Simulation summary

At the GW (G0W0 from r²SCAN) level, PbZrF6 (lead zirconium fluoride) (Fm-3m) shows a calculated smallest direct gap of 9.304 eV.

According to r2SCAN, intermetallic V3Cu2 (I4/mmm) has a resistivity from phonons at 300 K (in the basal plane) of 30.78 μΩ cm, a resistivity from phonons at 300 K (along c) of 61.48 μΩ cm, an electron-phonon coupling constant λ of 0.515 and an electrons' mean free path at 300 K of 3.088 nm.

According to PBEsol, BaMnGa2Ge (P4/mmm) (+2.4% biaxial strain in the (100) plane) (remark: without LO-TO splitting) has a highest zone-center phonon frequency of 332 cm-1.

At the r2SCAN level, CoB (cobalt boride) (Pnma) (-1.6% biaxial strain parallel to (001)) shows a volume of 7.4 Å³/atom. When unstrained CoB (Pnma) is measured, the volume is 7.86 Å³/atom (diffraction).

According to HSE06, GaAl2As3 (gallium aluminum arsenide) (C222) (constrained to the GaAl2P3 lattice) has a calculated band gap of 1.90 eV.

At the PBEsol level, CdHg3Zn4Se8 (P3m1) shows a lowest optical phonon at the zone centre (negative if imaginary) of 15.74 cm⁻¹.

According to optB86b-vdW, La2InFeO6 (lanthanum indium iron oxide) (R-3) (remark: not the ground state) has a net magnetic moment of 0.50 μB/atom.

According to PBEsol, Ca3In2Ge (calcium indium germanide) (Cmmm) has a transverse speed of sound in a polycrystal of 2.315 km/s and an elastic Debye temperature of 259.1 K.

At the HSE06 level, Cr2GaC (chromium gallium carbide) (C2/m) shows a density of states within about 0.4 eV of the Fermi level of 0.210 states/eV per atom, a spin polarisation near the Fermi level of 28.94 % and a largest spin moment on one atom of 2.805 μB.

According to PBEsol, intermetallic La2AuAg3 (Pmm2) (pressurized to 4 GPa) has a calculated band gap of 0.00 eV.

At the PET-OMat-S+D3(BJ) (machine-learned potential) level, In4PAsSb2 (R3m) shows a bulk modulus of 47 GPa.

According to HSE12s, intermetallic MgRhAgGa (F-43m) has a bulk modulus of 122 GPa.

According to PET-OMat-S (machine-learned potential), Ti3PbB (Pm-3m) has a shear modulus (Hill average) of 66.98 GPa, a Young's modulus (Hill average) of 170.6 GPa, an elastic constant C11 of 238.8 GPa, an elastic constant C12 of 69.01 GPa, an elastic constant C44 of 57.14 GPa and a Poisson's ratio (Hill average) of 0.274.

According to r2SCAN, intermetallic VIr (Pmma) (constrained to the CrIr lattice) has a lowest optical phonon at the zone centre (negative if imaginary) of 86.78 cm⁻¹.

At the r²SCAN+SOC level, Rb4ClBr3 (Pm-3m) shows a volume of 40.3 Å³/atom.

According to HSE06, In2Ga2Sb3As (P3m1) (remark: without LO-TO splitting) has a highest zone-center phonon frequency of 223 cm-1.